Computed values

DFT-PBE run on GeSe2 (germanium diselenide), Al(Ge) defect in a sheet, 12.5% Al substitution finished: vertical height h between the lowest and highest atoms = 3.150 Å, avg. dopant–NN distance (4 neighbors) = 2.429 Å, areal strain based on area per atom = -1.252 %
TPSS run on polar orthorhombic hafnium oxide (Pca21, no. 29), neutral H(i) defect, 24-atom supercell, Hf-rich conditions (remark: doubtful: it includes the strain energy of another functional's geometry) finished: ΔEf = 3.1 eV
PBE+D3(BJ) run on ordered SnS1.5Se0.5 (Pmc21, no. 26), two-dimensional (2D) nanosheet, 2-layer finished: cleavage energy = 0.3 J/m²
HSE06@PBE run on BAlN2 (Pmn21), (010) surface, 20.2 Å film (remark: doubtful: the step to a band edge, which was taken from another method's bands, may not hold here) finished: calculated band gap = 0.4 eV
RPBE run on TiSiO4 (titanium orthosilicate) (I41md, no. 109), (110) slab, 4.4-Å-thick slab finished: conduction band minimum below the vacuum level = 4.6 eV
MS2 run on SnGe2N4 (Pm, no. 6), neutral Ge(Sn) defect (site 2 of 2), relative to the pure elements, supercell of 28 atoms (remark: doubtful: it includes the strain energy of another functional's geometry) finished: ΔEf = -0.9 eV
DFT-r2SCAN run on (001) SC16 gallium arsenide surface (Pa-3, no. 205), 3.5-Å-thick slab finished: ionization energy = 5.7 eV; vs experimental value: GaAs (F-43m): ionisation energy 5.4 eV ((001) face, c(2x8) reconstruction, corrected value, ultraviolet photoemission)
HSE06@PBE run on diaspore (HAlO2), (010) slab, 5.7-Å-thick slab finished: conduction band minimum below the vacuum level = 2.3 eV
DFT (LDA) run on ZrGe (Pnma), (100) surface, 14.2 Å film finished: surface formation energy = 2.4 J/m²
WC run on (100) ordered TiSi0.5Ge0.5 surface (C2/m, no. 12), 4.4-Å-thick slab finished: electronic DOS in a window of about ±0.2 eV centered on the Fermi energy = 0.509 states/eV per atom
PBE0@PBE run on Ga2TeSe (P-3m1), sheet, 1 layer finished: calculated Eg^dir = 2.642 eV; vs experimental value: GaTe0.5Se0.5 (alloy, monoclinic, C2/m): band gap 1.8 eV (nanostructure, photoluminescence)
DFT-r2SCAN run on (110) NiCu5 surface (C2/m, no. 12), 9.8-Å-thick slab (remark: doubtful: it includes the strain energy of another functional's geometry) finished: surface formation energy = 1.9 J/m²
DFT-PBE run on ZnSc2N2F2 (F-43m, no. 216) finished: electron band mass = 0.24 mₑ
DFT-PBEsol run on NaCrO2 (sodium chromite) (C2/m, no. 12) finished: a = 5.049 Å, b-axis length = 2.983 Å, c = 5.608 Å
DFT-r2SCAN run on AgTa2Sb3 (P-4m2, no. 115), Pt(Ag) defect, 1-in-4 replacement (remark: doubtful: it includes the strain energy of another functional's geometry) finished: ΔE_sub = -1.3 eV
r²SCAN+rVV10 run on AlN (aluminum nitride) (P-6m2, no. 187) finished: calculated band gap = 2.4 eV; vs experimental value: AlN (P63mc): band gap 6.02 eV (298 K, direct)
DFT-PBEsol run on Fe2PdCo3Ni3 (P31m, no. 157) (remark: doubtful) finished: electronic DOS in a window of about ±0.4 eV centered on the Fermi energy = 1.107 states/eV per atom
DFT-r2SCAN run on B2 TiRu (Pm-3m), (110) surface, 6.5 Å film finished: electronic DOS in a window of about ±0.2 eV centered on the Fermi energy = 0.656 states/eV per atom
DFT-PBE run on Hg8SSeTe6 (Pmm2) finished: volume = 35 Å3/atom
DFT (LDA) run on Hf3S2Se2Te2 (C2/m, no. 12), two-dimensional (2D) nanosheet, 2-layer (remark: doubtful: the average over energy may be far from the value at the Fermi level itself, and can even change the other way) finished: electronic DOS in a window of about ±0.2 eV centered on the Fermi energy = 0.114 states/eV per atom
DFT-r2SCAN run on (0001) Si3As3N surface (P63/m, no. 176), 5.7-Å-thick slab finished: ionization energy = 5.6 eV
DFT (LDA) run on SnCdTe2 (R-3m), (11-20) surface, 6.5 Å film finished: electronic DOS in a window of about ±0.2 eV centered on the Fermi energy = 0.341 states/eV per atom
DFT-r2SCAN run on Ti2CN (R-3m), (11-20) surface, 4.5 Å film (remark: doubtful: the k-mesh, or the interpolation on it, may be too coarse) finished: electronic DOS in a window of about ±0.2 eV centered on the Fermi energy = 0.395 states/eV per atom
DFT-PBEsol run on In3As2Sb (P3m1, no. 156), neutral V(Sb) defect, supercell of 24 atoms finished: mean radial shift ⟨Δr⟩ of the defect's first neighbours (negative if inward) = -0.240 Å, largest displacement magnitude among host-lattice atoms = 0.469 Å